Relaxed structures from a DFT study of Zn on Ti's site in TiO2 (I41/amd)

They can include metastable forms and reference structures, such as a clean host or a free molecule. Learned potentials proposed many of the starting structures, and made any amorphous part.

A periodic cell (O48Ti23Zn), relaxed in r2SCAN with forces of up to 0.42 eV/Å left:
72
Lattice="0 0 9.58 -7.5551 7.5551 0 -9.4438 -1.8888 4.79" pbc="T T T"
Ti -3.743 2.836 1.241
Ti -7.546 6.351 1.266
O -5.67 2.799 1.635
O -9.389 6.747 1.585
O -7.564 2.842 3.198
O -11.315 6.602 3.171
O -7.541 6.611 3.22
O -3.825 2.817 3.262
Ti -5.645 -0.958 3.592
Ti -5.67 2.797 3.615
Ti -9.448 2.949 3.583
Ti -9.442 6.68 3.591
O -9.424 4.78 3.926
O -5.72 0.912 4.012
O -1.94 0.965 4
O -13.191 4.715 4.014
O -5.677 4.702 4.012
O -9.478 0.024 4.848
O -9.421 2.925 5.469
O -5.646 -0.959 5.585
O -13.294 2.835 5.597
O -5.716 2.817 5.608
O -9.481 6.612 5.552
Ti -5.722 0.917 6.028
Ti -1.971 0.961 5.978
Ti -13.216 4.719 5.988
Ti -9.454 4.749 5.979
Ti -5.653 4.678 5.996
Zn -9.456 1.26 6.334
O -3.806 0.966 6.391
O -11.327 4.713 6.399
O -15.136 4.8 6.388
O -7.557 4.766 6.44
O -7.504 0.899 6.513
O -11.412 1.002 6.523
O -1.896 0.788 7.911
O -5.626 0.948 8.039
O -13.217 4.679 7.967
O -9.437 4.715 7.979
O -5.676 4.719 8.009
O -9.444 0.935 8.287
Ti -7.563 0.892 8.416
Ti -11.356 0.97 8.442
Ti -3.784 0.957 8.393
Ti -7.547 4.649 8.383
Ti -15.094 4.688 8.391
Ti -11.332 4.726 8.401
O -7.473 -0.984 8.788
O -7.524 2.827 8.824
O -3.687 2.836 8.801
O -11.363 2.854 8.828
O -11.34 6.6 8.795
O -7.541 6.628 8.962
O -7.503 0.886 10.43
O -11.396 0.951 10.445
O -3.774 0.953 10.374
O -15.08 4.68 10.365
O -11.275 4.735 10.392
O -7.586 4.629 10.456
Ti -7.483 -1.018 10.753
Ti -7.53 2.688 10.837
Ti -11.327 2.84 10.806
Ti -11.299 6.629 10.767
O -9.431 -0.99 11.035
O -5.62 -0.947 11.17
O -13.239 2.83 11.204
O -9.45 2.762 11.176
O -7.521 -1.094 12.709
O -11.345 2.903 12.778
Ti -9.437 -1.104 12.92
O -9.465 0.869 13.204
Ti -13.214 2.824 13.193

A periodic cell (O48Ti23Zn, charge -2), relaxed in HSE06:
72
Lattice="0 0 9.58 -7.5551 7.5551 0 -9.4438 -1.8888 4.79" pbc="T T T"
Ti -3.74 2.83 1.229
Ti -7.557 6.648 1.166
O -5.676 2.838 1.629
O -9.448 6.609 1.608
O -3.815 2.83 3.213
O -7.563 2.856 3.168
O -11.336 6.62 3.174
O -7.55 6.645 3.169
Ti -5.669 -0.937 3.592
Ti -9.439 2.786 3.588
Ti -5.661 2.828 3.59
Ti -9.438 6.603 3.596
O -9.441 0.943 3.814
O -5.697 0.939 4.017
O -1.915 0.953 4.017
O -13.217 4.72 4.013
O -5.677 4.726 4.012
O -9.439 4.759 3.973
O -9.443 -1.016 5.503
O -9.45 2.904 5.503
O -5.664 -0.949 5.57
O -13.233 2.839 5.57
O -5.668 2.837 5.576
O -9.45 6.621 5.556
Zn -9.444 0.944 5.987
Ti -5.703 0.946 6.021
Ti -1.898 0.935 5.989
Ti -13.22 4.721 5.988
Ti -9.44 4.684 5.954
Ti -5.666 4.722 5.987
O -3.769 0.947 6.419
O -15.105 4.718 6.406
O -11.338 4.735 6.405
O -7.552 4.734 6.398
O -11.404 0.948 6.473
O -7.484 0.944 6.473
O -5.626 0.94 8.002
O -1.879 0.915 7.958
O -13.22 4.717 7.963
O -9.447 4.678 7.958
O -5.661 4.699 7.963
O -9.443 0.941 8.162
Ti -11.292 0.937 8.387
Ti -3.786 0.948 8.381
Ti -7.601 0.95 8.387
Ti -15.117 4.726 8.383
Ti -11.326 4.718 8.382
Ti -7.562 4.727 8.383
O -7.521 -0.955 8.808
O -11.356 2.842 8.809
O -7.524 2.824 8.806
O -3.737 2.837 8.809
O -11.31 6.605 8.802
O -7.55 6.571 8.762
O -7.556 4.713 10.346
O -7.54 0.939 10.398
O -3.788 0.941 10.367
O -11.354 0.951 10.398
O -15.106 4.716 10.356
O -11.346 4.729 10.356
Ti -7.565 -0.932 10.778
Ti -11.322 2.821 10.778
Ti -7.546 2.844 10.777
Ti -11.33 6.61 10.779
O -9.438 -0.959 11.157
O -5.659 -0.946 11.199
O -13.229 2.845 11.198
O -9.451 2.854 11.157
O -7.545 -0.977 12.746
O -11.342 2.856 12.746
Ti -9.45 -0.905 13.167
Ti -13.22 2.826 13.173

A periodic cell (O48Ti23Zn, charge -1, net moment 1 μB), relaxed in HSE06 with forces of up to 0.28 eV/Å left:
72
Lattice="0 0 9.58 -7.5551 7.5551 0 -9.4438 -1.8888 4.79" pbc="T T T"
Ti -3.752 2.83 1.229
Ti -7.551 6.614 1.194
O -5.692 2.835 1.644
O -9.448 6.626 1.61
O -7.587 2.803 3.191
O -3.817 2.837 3.219
O -11.337 6.639 3.176
O -7.552 6.65 3.166
Ti -5.666 -0.934 3.605
Ti -5.65 2.82 3.606
Ti -9.443 3.011 3.574
Ti -9.446 6.701 3.58
O -9.441 0.943 3.767
O -5.684 0.937 4.024
O -1.913 0.976 4.016
O -13.217 4.72 4.009
O -5.693 4.722 4.012
O -9.445 4.809 3.951
O -9.433 -1.039 5.462
O -9.455 2.927 5.462
O -5.652 -0.953 5.575
O -13.244 2.84 5.573
O -5.649 2.837 5.583
O -9.453 6.632 5.557
Zn -9.446 0.944 5.98
Ti -5.693 0.943 6.02
Ti -1.898 0.96 6.002
Ti -13.22 4.72 5.988
Ti -9.443 4.718 5.985
Ti -5.657 4.718 5.987
O -3.753 0.95 6.432
O -15.105 4.712 6.41
O -11.338 4.736 6.408
O -7.551 4.719 6.401
O -7.469 0.94 6.461
O -11.42 0.956 6.46
O -5.624 0.929 8.009
O -1.856 0.964 7.981
O -13.22 4.717 7.969
O -9.445 4.672 7.953
O -5.661 4.682 7.966
O -9.444 0.94 8.116
Ti -7.603 0.915 8.367
Ti -11.288 0.975 8.368
Ti -3.796 0.957 8.397
Ti -7.553 4.632 8.372
Ti -15.112 4.715 8.388
Ti -11.334 4.73 8.387
O -7.551 6.521 8.743
O -7.525 -0.959 8.809
O -11.353 2.846 8.808
O -7.524 2.8 8.806
O -3.747 2.838 8.813
O -11.293 6.607 8.802
O -7.552 4.7 10.346
O -7.561 0.931 10.397
O -3.804 0.941 10.373
O -11.334 0.957 10.397
O -15.098 4.713 10.361
O -11.353 4.731 10.36
Ti -7.561 -0.935 10.778
Ti -11.324 2.82 10.778
Ti -7.548 2.814 10.793
Ti -11.34 6.611 10.777
O -9.435 -1.003 11.157
O -5.667 -0.953 11.207
O -13.222 2.847 11.207
O -9.455 2.896 11.157
O -7.557 -0.939 12.766
O -11.329 2.82 12.765
Ti -9.442 -1.123 13.151
Ti -13.224 2.824 13.183

A periodic cell (O48Ti23Zn, charge +2), relaxed in HSE06 with forces of up to 0.14 eV/Å left:
72
Lattice="0 0 9.58 -7.5551 7.5551 0 -9.4438 -1.8888 4.79" pbc="T T T"
Ti -3.759 2.824 1.247
Ti -7.53 6.281 1.287
O -9.379 6.755 1.576
O -5.693 2.782 1.658
O -11.314 6.653 3.149
O -7.614 2.684 3.202
O -3.825 2.812 3.236
O -7.535 6.602 3.191
Ti -9.462 3.172 3.524
Ti -9.437 6.779 3.55
Ti -5.618 -0.965 3.61
Ti -5.666 2.782 3.617
O -9.431 0.867 3.691
O -9.419 4.887 3.866
O -5.704 0.899 4.039
O -1.931 0.996 4.031
O -13.184 4.705 4.01
O -5.726 4.667 4.013
O -9.402 0.268 4.759
O -9.437 3.035 5.388
O -9.519 6.637 5.539
O -5.661 -0.975 5.572
O -13.259 2.822 5.591
O -5.701 2.795 5.601
Ti -5.737 0.896 6.018
Ti -2.013 0.98 5.994
Ti -13.212 4.698 5.988
Ti -5.635 4.653 6.004
Ti -9.462 4.825 6.014
O -3.8 0.932 6.425
O -15.137 4.746 6.387
O -11.335 4.735 6.416
O -11.384 0.946 6.505
O -7.55 0.851 6.486
Zn -9.465 1.55 6.471
O -7.546 4.755 6.453
O -1.826 0.968 7.949
O -5.651 0.929 8.014
O -13.222 4.674 7.956
O -9.441 4.693 7.953
O -5.665 4.681 7.997
O -9.451 0.945 8.297
Ti -7.592 0.833 8.408
Ti -11.361 0.985 8.43
Ti -3.831 0.963 8.412
Ti -7.537 4.564 8.357
Ti -15.088 4.65 8.384
Ti -11.344 4.734 8.395
O -7.487 -1.016 8.804
O -11.371 2.847 8.826
O -7.525 2.778 8.817
O -3.728 2.825 8.824
O -11.297 6.609 8.795
O -7.549 6.554 8.931
O -7.554 0.842 10.416
O -11.358 0.945 10.436
O -3.805 0.942 10.364
O -15.023 4.647 10.35
O -11.292 4.736 10.377
O -7.567 4.59 10.457
Ti -7.419 -1.062 10.74
Ti -7.548 2.634 10.829
Ti -11.328 2.837 10.785
Ti -11.281 6.618 10.758
O -9.429 -1.213 11.049
O -5.627 -0.99 11.193
O -13.22 2.807 11.227
O -9.453 2.831 11.163
O -7.566 -0.999 12.73
Ti -9.423 -1.315 12.816
O -11.31 2.817 12.778
Ti -13.222 2.808 13.198

A periodic cell (O48Ti23Zn, charge +2, net moment 2 μB), relaxed in HSE06 with forces of up to 0.52 eV/Å left:
72
Lattice="0 0 9.58 -7.5551 7.5551 0 -9.4438 -1.8888 4.79" pbc="T T T"
Ti -3.734 2.831 1.245
Ti -7.524 6.263 1.302
O -9.374 6.749 1.581
O -5.673 2.762 1.656
O -7.599 2.759 3.199
O -3.817 2.817 3.236
O -7.535 6.601 3.197
O -11.319 6.665 3.157
Ti -9.45 3.217 3.51
Ti -5.626 -0.958 3.613
Ti -5.666 2.787 3.61
Ti -9.438 6.797 3.553
O -9.46 0.832 3.677
O -9.423 4.911 3.875
O -5.737 0.905 4.037
O -1.936 1.008 4.031
O -13.193 4.713 4.015
O -5.703 4.672 4.016
O -9.426 0.212 4.721
O -9.436 3.028 5.369
O -9.533 6.639 5.541
O -5.674 -0.964 5.574
O -13.256 2.823 5.591
O -5.702 2.798 5.603
Ti -5.762 0.911 6.027
Ti -2.041 0.99 5.988
Ti -13.212 4.705 5.985
Ti -5.633 4.653 6.005
Ti -9.467 4.823 6.013
O -3.815 0.952 6.423
O -15.139 4.743 6.387
O -11.337 4.735 6.415
O -7.562 0.888 6.506
O -11.366 0.968 6.515
Zn -9.462 1.532 6.468
O -7.547 4.758 6.454
O -1.818 0.911 7.924
O -9.442 4.672 7.949
O -5.647 0.923 8.023
O -13.222 4.683 7.955
O -5.661 4.669 7.998
O -9.452 0.964 8.312
Ti -7.599 0.836 8.422
Ti -11.368 1.003 8.438
Ti -3.834 0.963 8.413
Ti -7.53 4.539 8.36
Ti -15.083 4.647 8.391
Ti -11.345 4.738 8.399
O -7.483 -1.014 8.803
O -7.512 2.768 8.835
O -3.697 2.826 8.822
O -11.38 2.859 8.841
O -11.296 6.61 8.799
O -7.553 6.498 8.927
O -7.565 0.843 10.434
O -3.785 0.945 10.363
O -11.356 0.954 10.448
O -15.012 4.648 10.353
O -11.295 4.746 10.381
O -7.555 4.575 10.466
Ti -7.403 -1.055 10.733
Ti -11.329 2.846 10.801
Ti -11.276 6.622 10.761
Ti -7.531 2.636 10.853
O -9.432 -1.248 10.992
O -5.624 -0.972 11.198
O -13.22 2.808 11.231
O -9.451 2.839 11.166
Ti -9.434 -1.43 12.74
O -7.593 -1.033 12.716
O -11.308 2.86 12.778
Ti -13.209 2.815 13.197

A periodic cell (O48Ti23Zn, charge +3, net moment 3 μB), relaxed in HSE06 with forces of up to 0.17 eV/Å left:
72
Lattice="0 0 9.58 -7.5551 7.5551 0 -9.4438 -1.8888 4.79" pbc="T T T"
Ti -3.868 2.844 1.197
Ti -7.53 6.338 1.283
O -9.403 6.757 1.567
O -5.716 2.83 1.666
O -11.319 6.693 3.129
O -7.614 2.76 3.189
O -7.534 6.624 3.182
O -3.843 2.869 3.274
Ti -9.441 6.741 3.539
Ti -5.628 -0.942 3.596
Ti -5.727 2.83 3.627
Ti -9.476 3.102 3.552
O -9.477 4.863 3.865
O -9.513 0.82 4.011
O -5.685 0.939 4.005
O -1.837 1.022 4.006
O -13.197 4.726 4.001
O -5.723 4.709 4.044
O -9.255 3.077 5.432
O -9.483 6.679 5.52
O -5.597 -0.951 5.556
O -13.198 2.821 5.568
O -5.773 2.808 5.605
O -8.95 -0.791 5.926
Ti -5.408 0.946 5.941
Ti -1.836 1.014 5.923
Ti -13.184 4.698 5.982
Ti -5.651 4.688 6.013
Ti -9.43 4.853 6.016
Zn -9.83 1.453 6.051
O -7.896 -0.293 6.17
O -3.704 1.004 6.395
O -15.086 4.656 6.412
O -11.309 4.701 6.4
O -11.516 0.81 6.476
O -7.533 4.848 6.462
O -5.908 0.93 7.707
O -9.333 1.038 7.914
O -1.878 1.027 7.997
O -13.207 4.708 7.96
O -9.427 4.79 7.958
O -5.668 4.758 7.998
Ti -11.452 1.008 8.371
Ti -3.745 0.976 8.419
Ti -15.068 4.681 8.392
Ti -7.533 4.673 8.365
Ti -11.329 4.751 8.377
Ti -7.666 0.952 8.553
O -7.528 -0.976 8.835
O -3.878 2.826 8.795
O -11.319 2.855 8.795
O -7.519 2.861 8.826
O -11.353 6.643 8.754
O -7.544 6.699 8.967
O -3.883 0.946 10.31
O -7.644 0.919 10.406
O -11.291 0.972 10.375
O -15.034 4.69 10.383
O -7.587 4.651 10.425
O -11.317 4.756 10.353
Ti -7.429 -1.053 10.749
Ti -7.591 2.753 10.847
Ti -11.332 2.851 10.774
Ti -11.293 6.616 10.75
O -9.43 -1.076 11.144
O -5.648 -0.952 11.181
O -13.221 2.798 11.206
O -9.466 2.902 11.169
O -7.553 -0.913 12.769
O -11.327 2.788 12.778
Ti -9.42 -1.072 12.948
Ti -13.222 2.847 13.175

A periodic cell (O48Ti23Zn, charge +4, net moment 2 μB), relaxed in DD-RSH-CAM with forces of up to 0.19 eV/Å left:
72
Lattice="0 0 9.58 -7.5551 7.5551 0 -9.4438 -1.8888 4.79" pbc="T T T"
Ti -3.859 2.762 1.186
Ti -7.534 6.37 1.232
O -9.397 6.717 1.57
O -5.723 2.867 1.674
O -11.307 6.662 3.111
O -7.624 2.792 3.179
O -7.548 6.653 3.165
O -3.903 2.842 3.274
Ti -5.648 -0.953 3.423
Ti -9.505 2.937 3.617
Ti -5.785 2.887 3.583
Ti -9.429 6.665 3.568
O -9.458 4.789 3.932
O -9.497 0.834 3.987
O -1.822 1.02 3.99
O -5.632 0.879 4.073
O -5.748 4.71 4.062
O -13.18 4.846 4.152
O -9.438 2.995 5.495
O -9.427 6.669 5.499
O -13.212 2.79 5.574
O -5.767 2.854 5.611
O -6.264 -0.806 5.806
O -8.496 -0.717 5.786
Ti -1.81 0.987 5.897
Ti -5.381 1.133 5.918
Zn -9.798 1.17 5.901
Ti -13.238 4.514 6.036
Ti -9.481 4.795 5.966
Ti -5.69 4.767 6.049
O -7.427 -0.287 6.276
O -3.706 0.934 6.338
O -11.376 4.828 6.403
O -11.531 0.855 6.535
O -15.114 4.552 6.451
O -7.572 4.81 6.452
O -5.73 1.003 7.792
O -1.897 0.922 7.916
O -9.225 1.013 7.908
O -9.46 4.774 7.939
O -13.24 4.681 7.985
O -5.691 4.785 8
Ti -7.607 4.754 8.341
Ti -3.686 0.929 8.39
Ti -11.582 0.993 8.406
Ti -15.123 4.683 8.39
Ti -11.35 4.742 8.37
Ti -7.386 0.975 8.608
O -7.554 -0.937 8.822
O -11.316 2.841 8.787
O -7.612 2.838 8.799
O -3.807 2.845 8.798
O -11.353 6.63 8.772
O -7.564 6.752 8.984
O -3.848 0.937 10.296
O -11.297 4.738 10.333
O -7.428 0.945 10.411
O -11.401 0.976 10.372
O -15.112 4.711 10.368
O -7.62 4.665 10.369
Ti -7.499 -1.032 10.749
Ti -11.232 6.584 10.74
Ti -11.333 2.84 10.768
Ti -7.631 2.806 10.828
O -9.415 -0.872 11.14
O -5.633 -0.998 11.166
O -9.474 2.803 11.189
O -13.25 2.858 11.231
O -7.528 -0.968 12.675
O -11.36 2.869 12.752
Ti -9.418 -0.855 12.993
Ti -13.227 2.816 13.151

A periodic cell (O48Ti23Zn, charge +3, net moment 1 μB), relaxed in DD-RSH-CAM with forces of up to 0.31 eV/Å left:
72
Lattice="0 0 9.58 -7.5551 7.5551 0 -9.4438 -1.8888 4.79" pbc="T T T"
Ti -3.829 2.764 1.217
Ti -7.541 6.375 1.241
O -9.409 6.722 1.58
O -5.713 2.833 1.669
O -11.318 6.653 3.114
O -7.599 2.797 3.191
O -3.84 2.844 3.24
O -7.551 6.652 3.173
Ti -5.666 -0.933 3.437
Ti -9.473 2.945 3.616
Ti -5.705 2.882 3.575
Ti -9.437 6.669 3.573
O -9.453 4.792 3.933
O -9.492 0.821 4.005
O -1.855 1.004 4
O -5.637 0.885 4.074
O -5.716 4.715 4.054
O -13.176 4.846 4.147
O -9.412 3.006 5.491
O -9.442 6.664 5.511
O -13.213 2.787 5.573
O -5.747 2.87 5.596
O -8.476 -0.745 5.714
O -6.236 -0.833 5.784
Ti -1.832 0.987 5.911
Ti -5.419 1.142 5.959
Zn -9.708 1.172 5.952
Ti -13.236 4.514 6.028
Ti -9.471 4.792 5.982
Ti -5.685 4.776 6.044
O -7.42 -0.34 6.261
O -3.73 0.947 6.36
O -11.371 4.817 6.404
O -11.499 0.85 6.485
O -15.113 4.558 6.453
O -7.565 4.799 6.465
O -5.853 1.023 7.746
O -1.921 0.93 7.923
O -9.296 0.983 7.892
O -9.456 4.783 7.946
O -13.232 4.67 7.977
O -5.682 4.813 7.996
Ti -3.718 0.941 8.388
Ti -11.391 0.987 8.353
Ti -15.113 4.694 8.394
Ti -11.347 4.742 8.374
Ti -7.586 4.724 8.367
Ti -7.631 0.975 8.538
O -7.508 -0.965 8.834
O -11.314 2.849 8.798
O -3.827 2.842 8.787
O -7.553 2.889 8.845
O -11.378 6.637 8.772
O -7.577 6.767 8.998
O -3.839 0.94 10.296
O -11.305 4.749 10.338
O -7.595 0.945 10.379
O -11.353 0.972 10.354
O -15.116 4.714 10.375
O -7.623 4.676 10.405
Ti -7.507 -1.007 10.732
Ti -11.25 6.591 10.747
Ti -11.324 2.833 10.768
Ti -7.612 2.794 10.839
O -9.436 -0.914 11.153
O -5.649 -0.95 11.169
O -13.241 2.841 11.23
O -9.472 2.839 11.2
O -7.535 -0.968 12.674
O -11.353 2.857 12.757
Ti -9.426 -0.864 13.003
Ti -13.212 2.809 13.15

A periodic cell (O48Ti23Zn, charge +1, net moment 1 μB), relaxed in DD-RSH-CAM with forces of up to 0.20 eV/Å left:
72
Lattice="0 0 9.58 -7.5551 7.5551 0 -9.4438 -1.8888 4.79" pbc="T T T"
Ti -3.751 2.831 1.256
Ti -7.534 6.291 1.292
O -9.385 6.71 1.602
O -5.686 2.779 1.671
O -7.594 2.796 3.189
O -3.834 2.82 3.244
O -7.54 6.601 3.193
O -11.318 6.652 3.152
Ti -9.452 3.129 3.542
Ti -5.635 -0.955 3.611
Ti -5.668 2.791 3.624
Ti -9.443 6.751 3.571
O -9.436 4.864 3.91
O -5.723 0.909 4.048
O -1.927 0.99 4.031
O -13.19 4.713 4.034
O -5.694 4.689 4.038
O -9.449 0.156 4.721
O -9.44 3.008 5.402
O -9.498 6.631 5.534
O -5.667 -0.967 5.57
O -13.26 2.831 5.584
O -5.698 2.811 5.599
Ti -5.729 0.916 6.038
Ti -2 0.977 5.988
Ti -13.213 4.712 5.992
Ti -5.636 4.669 6.004
Ti -9.463 4.799 6.007
Zn -9.461 1.391 6.343
O -3.796 0.95 6.429
O -15.136 4.74 6.41
O -11.332 4.734 6.431
O -7.504 0.898 6.53
O -11.417 0.98 6.54
O -7.55 4.753 6.463
O -1.864 0.872 7.914
O -5.625 0.927 8.023
O -13.223 4.69 7.953
O -9.437 4.701 7.955
O -5.67 4.694 7.992
O -9.448 0.953 8.248
Ti -7.588 0.866 8.409
Ti -11.354 0.985 8.431
Ti -3.81 0.957 8.413
Ti -7.536 4.586 8.367
Ti -15.087 4.67 8.4
Ti -11.34 4.731 8.406
O -7.501 -0.997 8.814
O -7.526 2.796 8.838
O -3.715 2.831 8.836
O -11.368 2.853 8.847
O -11.315 6.602 8.819
O -7.543 6.588 8.965
O -15.041 4.668 10.348
O -7.539 0.87 10.414
O -3.769 0.943 10.363
O -11.364 0.951 10.428
O -7.56 4.601 10.433
O -11.301 4.736 10.372
Ti -7.444 -1.03 10.746
Ti -7.536 2.663 10.843
Ti -11.329 2.837 10.801
Ti -11.299 6.621 10.768
O -9.426 -1.126 11.067
O -5.627 -0.967 11.2
O -13.226 2.817 11.242
O -9.453 2.83 11.181
O -7.543 -1.046 12.704
O -11.32 2.862 12.766
Ti -9.432 -1.246 12.86
O -9.444 0.828 13.207
Ti -13.211 2.815 13.204

A periodic cell (O48Ti23Zn), relaxed in DD-RSH-CAM with forces of up to 0.16 eV/Å left:
72
Lattice="0 0 9.58 -7.5551 7.5551 0 -9.4438 -1.8888 4.79" pbc="T T T"
Ti -3.707 2.859 1.227
Ti -7.555 6.566 1.211
O -5.639 2.856 1.625
O -9.454 6.611 1.656
O -7.53 2.734 3.122
O -3.79 2.852 3.191
O -11.307 6.602 3.218
O -7.589 6.57 3.202
Ti -9.406 2.555 3.383
Ti -5.669 -0.933 3.621
Ti -5.63 2.816 3.597
Ti -9.455 6.866 3.577
O -9.43 0.879 3.965
O -5.646 0.937 4.04
O -1.893 1.024 3.968
O -13.195 4.726 4.041
O -5.695 4.709 4.034
O -9.318 4.404 4.214
O -9.601 3.35 5.19
O -9.447 -1.116 5.508
O -9.446 6.687 5.517
O -5.705 -0.943 5.582
O -5.666 2.84 5.573
O -13.205 2.865 5.567
Zn -9.422 0.752 6.023
Ti -5.704 0.956 6.029
Ti -13.241 4.741 6.012
Ti -5.668 4.71 5.992
Ti -1.897 1.067 6.055
Ti -9.447 4.973 6.185
O -3.757 0.971 6.445
O -7.495 0.99 6.479
O -11.354 1.057 6.462
O -15.115 4.688 6.452
O -7.56 4.742 6.461
O -11.354 4.86 6.488
O -5.625 0.927 7.995
O -1.867 0.917 7.951
O -13.243 4.719 7.997
O -5.641 4.686 7.974
O -9.449 4.752 8.024
O -9.436 0.97 8.139
Ti -7.593 0.921 8.389
Ti -3.803 0.978 8.402
Ti -11.274 1.073 8.356
Ti -15.143 4.708 8.414
Ti -7.498 4.665 8.411
Ti -11.399 4.781 8.424
O -7.558 -0.969 8.821
O -7.503 2.803 8.808
O -3.734 2.848 8.827
O -11.352 2.89 8.811
O -7.525 6.529 8.776
O -11.332 6.635 8.856
O -7.494 0.915 10.375
O -11.372 0.978 10.366
O -3.748 0.965 10.387
O -15.115 4.712 10.367
O -11.347 4.747 10.389
O -7.556 4.678 10.36
Ti -7.553 -0.946 10.789
Ti -7.461 2.797 10.761
Ti -11.376 2.884 10.784
Ti -11.337 6.649 10.807
O -9.44 2.769 11.12
O -9.432 -0.94 11.192
O -5.646 -0.937 11.243
O -13.24 2.866 11.198
O -11.336 2.815 12.694
O -7.543 -0.992 12.756
Ti -9.419 -1.053 13.185
Ti -13.202 2.844 13.19

A periodic cell (O48Ti23Zn, charge -2), relaxed in DD-RSH-CAM:
72
Lattice="0 0 9.58 -7.5551 7.5551 0 -9.4438 -1.8888 4.79" pbc="T T T"
Ti -3.749 2.83 1.234
Ti -7.557 6.639 1.162
O -5.682 2.835 1.64
O -9.448 6.61 1.616
O -7.566 2.849 3.159
O -3.823 2.831 3.207
O -11.335 6.624 3.164
O -7.549 6.642 3.156
Ti -5.667 -0.936 3.593
Ti -9.442 2.785 3.588
Ti -5.665 2.826 3.593
Ti -9.437 6.607 3.593
O -9.442 0.943 3.826
O -5.695 0.938 4.029
O -1.908 0.956 4.026
O -13.218 4.721 4.022
O -5.68 4.725 4.022
O -9.441 4.767 3.979
O -9.441 -1.031 5.488
O -9.45 2.919 5.487
O -9.447 6.627 5.545
O -5.663 -0.95 5.561
O -13.232 2.84 5.562
O -5.668 2.838 5.569
Ti -9.441 4.693 5.95
Zn -9.444 0.944 5.987
Ti -5.694 0.946 6.025
Ti -1.894 0.94 5.989
Ti -13.221 4.721 5.988
Ti -5.667 4.721 5.987
O -3.763 0.948 6.43
O -15.104 4.717 6.414
O -11.339 4.734 6.414
O -7.552 4.729 6.406
O -11.418 0.949 6.488
O -7.47 0.943 6.488
O -1.876 0.923 7.949
O -9.448 4.683 7.945
O -5.618 0.94 7.996
O -13.22 4.719 7.954
O -5.662 4.699 7.953
O -9.443 0.942 8.15
Ti -11.291 0.94 8.386
Ti -7.602 0.947 8.385
Ti -3.781 0.949 8.384
Ti -15.118 4.724 8.381
Ti -11.325 4.719 8.381
Ti -7.563 4.723 8.38
O -7.529 -0.958 8.818
O -11.351 2.845 8.818
O -7.532 2.821 8.815
O -3.741 2.837 8.821
O -11.31 6.606 8.812
O -7.551 6.564 8.769
O -15.107 4.715 10.346
O -11.343 4.73 10.346
O -7.557 4.707 10.334
O -7.542 0.936 10.387
O -3.784 0.94 10.359
O -11.351 0.954 10.387
Ti -7.564 -0.933 10.778
Ti -11.323 2.823 10.778
Ti -7.55 2.839 10.777
Ti -11.33 6.611 10.779
O -9.435 -0.958 11.168
O -5.659 -0.946 11.208
O -13.229 2.843 11.208
O -9.453 2.851 11.168
O -7.542 -0.97 12.737
O -11.345 2.851 12.738
Ti -9.447 -0.904 13.168
Ti -13.221 2.825 13.173

A periodic cell (O48Ti23Zn, charge -1, net moment 1 μB), relaxed in DD-RSH-CAM:
72
Lattice="0 0 9.58 -7.5551 7.5551 0 -9.4438 -1.8888 4.79" pbc="T T T"
Ti -3.753 2.831 1.233
Ti -7.551 6.615 1.195
O -9.45 6.618 1.621
O -5.692 2.832 1.653
O -7.589 2.808 3.178
O -3.82 2.838 3.206
O -11.34 6.642 3.165
O -7.552 6.65 3.156
Ti -5.664 -0.934 3.603
Ti -5.649 2.82 3.604
Ti -9.444 3.018 3.573
Ti -9.446 6.698 3.58
O -9.443 0.943 3.795
O -5.691 0.937 4.034
O -1.912 0.975 4.025
O -13.218 4.72 4.021
O -5.695 4.721 4.023
O -9.443 4.812 3.956
O -9.433 -1.055 5.456
O -9.455 2.942 5.456
O -9.454 6.633 5.544
O -5.657 -0.952 5.563
O -13.239 2.84 5.563
O -5.651 2.836 5.572
Zn -9.445 0.943 5.975
Ti -5.691 0.944 6.024
Ti -1.895 0.958 6
Ti -13.22 4.72 5.991
Ti -9.445 4.718 5.988
Ti -5.656 4.717 5.988
O -3.752 0.95 6.441
O -15.104 4.705 6.421
O -11.339 4.744 6.419
O -7.548 4.721 6.411
O -7.473 0.939 6.472
O -11.415 0.955 6.472
O -9.445 4.675 7.944
O -5.622 0.931 7.995
O -1.855 0.962 7.968
O -13.22 4.718 7.96
O -5.658 4.681 7.955
O -9.444 0.941 8.115
Ti -7.608 0.917 8.368
Ti -11.281 0.972 8.368
Ti -3.795 0.957 8.395
Ti -7.552 4.634 8.37
Ti -15.112 4.715 8.386
Ti -11.335 4.73 8.386
O -7.551 6.519 8.747
O -7.527 -0.96 8.819
O -11.352 2.847 8.82
O -7.527 2.8 8.815
O -3.745 2.838 8.825
O -11.295 6.61 8.813
O -15.095 4.711 10.349
O -11.355 4.733 10.349
O -7.549 4.698 10.333
O -7.564 0.932 10.385
O -3.8 0.941 10.362
O -11.327 0.957 10.385
Ti -7.56 -0.936 10.776
Ti -11.324 2.822 10.777
Ti -7.551 2.817 10.79
Ti -11.34 6.611 10.779
O -9.434 -1.012 11.168
O -5.67 -0.952 11.217
O -13.218 2.846 11.218
O -9.454 2.903 11.166
O -7.56 -0.94 12.754
O -11.326 2.822 12.754
Ti -9.442 -1.13 13.149
Ti -13.224 2.823 13.182
